Calculations on Co3AgCu4 [P2/m, #10] with WC yield a density of states within about 0.2 eV of the Fermi level of 0.871 states/eV per atom, a spin polarisation near the Fermi level of -61.67 % and a largest spin moment on one atom of 1.642 μB. With HSE06, we obtain for Sc2VAsO8 [Amm2, #38] an onset of strong absorption (10 per μm) of 5.488 eV, a reflectance at 589 nm of 9.566 %, a refractive index at 589 nm of 1.896, an extinction coefficient at 589 nm of 0.000, a refractive index at 193 nm of 1.992 and an extinction coefficient at 193 nm of 0.747. Calculations on Ti4C3O [Cmmm] with MACE-MPA-0 (machine-learned potential) yield a formation energy of -1.39 eV/atom. With LDA, we obtain for Cu2HgSnSTe3 [Cm, #8] (+3% [010] uniaxial strain) a density of states within about 0.2 eV of the Fermi level of 0.059 states/eV per atom. With r2SCAN, we obtain for ScAl2N3 [Amm2, #38] a calculated band gap of 2.47 eV. Calculations on Al5N2P2Sb [I-4m2, #119] with vdW-DF3-opt1 yield a density of states within about 0.2 eV of the Fermi level of 0.159 states/eV per atom. With HSE06@PBE, we obtain for an ultrathin sheet of InSe an ionization energy of 6.37 eV. Calculations on CdHgZn4S6 [P3m1, #156] with HLE16 yield a hole mass (harmonic mean over directions) of 0.825 m_e. Calculations on CdCr2TiO6 [R3, #146] with SevenNet-0 (machine-learned potential) (remark: without LO-TO splitting) yield a highest zone-center phonon frequency of 629 cm-1. With SCAN, we obtain for MnMo7 [P4/mmm, #123] a density of states within about 0.2 eV of the Fermi level of 0.624 states/eV per atom, a spin polarisation near the Fermi level of 14.45 % and a largest spin moment on one atom of 3.241 μB. Calculations on beta-Cr2N [P-31m, #162] (+3% [1-100] uniaxial strain) with WC yield a density of states within about 0.2 eV of the Fermi level of 1.013 states/eV per atom. With LDA, we obtain for UNi2Al3 [P6/mmm, #191] (remark: not the ground state) a volume of 14.7 Å³/atom. With vdW-DF2, we obtain for Pt2Co3Ni2Al7 [P2/m] a net magnetic moment of 0.17 μB/atom. With PET-OMAD-S (machine-learned potential), we obtain for SrLaNaSTe2 [Cmcm, #63] a lowest optical phonon at the zone centre (negative if imaginary) of 37.98 cm⁻¹. With r2SCAN, we obtain for YScN2 [C2, #5] ((010) in-plane biaxial strain of +1%) an energy relative to the unstrained cell of 3.192 meV/atom and a mean in-plane stress, positive in tension of 4.096 GPa. With MACE-MPA-0 (machine-learned potential), we obtain for La2SbBr2 [P-3m1] (remark: doubtful: it includes the strain energy of another functional's geometry) a formation energy of -1.75 eV/atom. Calculations on Ti3Co2Al3 [P-62m, #189] with EAM (force field) (remark: doubtful: it relaxed to a cell whose proportions differ from the given one's by over 8%) yield a volume of 16.3 Å³/atom. With r2SCAN, we obtain for AgGa5 [I4/mcm] a formation energy of 0.10 eV/atom. Calculations on Hg3Zn4Te7 [R3m, #160] (R3m chemical order, 14% hetero-pairs) with GW (G0W0 from r²SCAN) yield a calculated smallest direct gap of 0.643 eV. With PBEsol, we obtain for L12 Fe3Ga (magnetic moments in a 120° arrangement) a density of states within about 0.2 eV of the Fermi level of 1.340 states/eV per atom, a mean Fermi velocity of 1.258 10⁵ m/s, a largest spin moment on one atom of 1.933 μB and an energy relative to the parallel start of 244.6 meV per Fe atom. Measurements on Fe3Ga (Fm-3m) find an ordered moment of 1.7 μB (for Fe). With r2SCAN, we obtain for Ag2GeS3 [Cmc21] (+0.8% biaxial strain in the (100) plane) a volume of 22.4 Å³/atom. As measured, unstrained Ag2GeS3 (Cmc21) has a volume of 22.06 Å³/atom (diffraction). Calculations on In2Te [Fmm2, #42] with r2SCAN yield a lattice constant a of 4.526 Å, a density of 6.029 g/cm³, a mean distance to the nearest neighbour of 3.090 Å and a shortest distance from In to its first shell of neighbours of 3.090 Å. In the lab, In2Te (phase not stated) shows a density of 6.47 g/cm³. Calculations on Nb6CoPt [Pm-3] with PBEsol+DMFT yield a largest lasting moment of a d shell in the paramagnet of 0.384 μB, a largest instantaneous moment of a d shell of 1.737 μB and a mass enhancement of the quasiparticles of 1.253. Calculations on Hg3Be2Se4Te [R3m, #160] with HSE06 yield a volume of 25.4 Å³/atom.